Formula; Space group; System; Functional; Volume [Å³ per atom]; measured
AlH3; R-3c; at 5 GPa; DFT-PBEsol; 7; AlH3 (Pnnm) at ambient pressure: volume = 9.52 Å³/atom (293 K, diffraction)